## ordered GaTe$_{0.5}$Se$_{0.25}$S$_{0.25}$ (space group #160)
PET-OMAD-S+D3(BJ) (machine-learned potential) results
formation energy from the elements: -0.39 eV per atom

## PbVS$_3$ (space group #36)
r2SCAN results
net magnetic moment μ: 0.20 μ_B/atom

## W2MoPt (space group R-3m)
EAM (force field) results
Voigt–Reuss–Hill shear modulus: 32.87 GPa
E$_{VRH}$: 91.82 GPa
elastic stiffness coefficient c$_{11}$: 217.3 GPa
elastic stiffness coefficient c$_{12}$: 116.0 GPa
elastic stiffness coefficient c$_{13}$: 103.7 GPa
elastic stiffness coefficient c$_{33}$: 250.1 GPa

## Ti$_3$Pt$_2$NiSi$_3$ (space group #44)
vdW-DF-cx results
remark: doubtful: it includes the strain energy of another functional's geometry
formation energy from the elements: -0.87 eV per atom

## Sc$_6$ZrTa (space group #25)
PBEsol results
formation energy from the elements: 0.06 eV per atom

## PbCu$_3$InS$_4$ (space group #40)
PET-OMat-S (machine-learned potential) results
volume: 20.7 Å³/atom

## Al2Ga2P3As (space group P3m1)
r2SCAN results
density ρ: 3.578 g/cm³
mean nearest-neighbor separation: 2.379 angstrom
a-axis length: 3.888 angstrom
unit-cell edge length c: 12.81 angstrom
mean bond length between the Al site and its 4 nearest neighbours: 2.389 angstrom

## Ti$_5$Co$_4$Ag (space group #123), +1.5% uniaxial strain along [110]
PBEsol results
electron spin polarization in an energy window around E$_F$: 10.33 %
longitudinal stress in uniaxial tension (+) or compression (−): 1.903 GPa

## Fe5NiPt6 (space group Immm)
PBEsol results
remark: not the ground state
volume: 13.3 Å³/atom

## MnPd$_3$Ag$_4$ (space group #71)
PBEsol+DMFT results
calculated band gap E$_g$: 0.00 eV

## TeAsI (space group #11), +2.4% biaxial strain in the (100) plane
LDA results
remark: doubtful
conduction-band effective mass: 0.22 mₑ

## PbHgSe$_2$ (space group #122)
PBEsol results
formation energy from the elements: -0.21 eV per atom

## WCo$_2$Zn (space group #123)
SevenNet-l3i5 (machine-learned potential) results
remark: doubtful: it relaxed to a cell whose proportions differ from the given one's by over 8%
frequency of the lowest Γ-point optical mode (negative values denote imaginary frequencies): 94.53 cm-1

## ordered Hg$_{0.5}$Zn$_{0.5}$S$_{0.5}$Se$_{0.5}$ (space group #160)
PET-MAD-S 1.6 (machine-learned potential) results
Voigt–Reuss–Hill shear modulus: 20.45 GPa
E$_{VRH}$: 54.84 GPa
elastic stiffness coefficient c$_{11}$: 85.93 GPa
elastic stiffness coefficient c$_{12}$: 41.61 GPa
elastic stiffness coefficient c$_{13}$: 39.68 GPa
elastic stiffness coefficient c$_{33}$: 104.5 GPa

## Lu$_2$O$_3$ (space group #63), -3% biaxial strain in the (010) plane
TASK results
reflectance at 589 nm: 11.04 %
refractive index at 589 nm: 1.995
imaginary part of the refractive index at 589 nm: 0.000
refractive index at 193 nm: 2.304
imaginary part of the refractive index at 193 nm: 0.301
measured: unstrained Lu2O3 (Ia-3): refractive index = 1.91 (polycrystal, at 1060 nm, prism method)

## Ti$_2$Pd$_3$NiGe$_3$ (space group #38)
SevenNet-l3i5 (machine-learned potential) results
Voigt–Reuss–Hill shear modulus: 34.74 GPa
E$_{VRH}$: 96.71 GPa
polycrystalline Poisson's ratio ν (Hill average): 0.392
longitudinal sound velocity v$_l$ (polycrystalline): 4.861 km s⁻¹
isotropic aggregate V$_S$: 2.050 km s⁻¹
Debye temperature Θ$_D$ from the average sound velocity: 277.2 K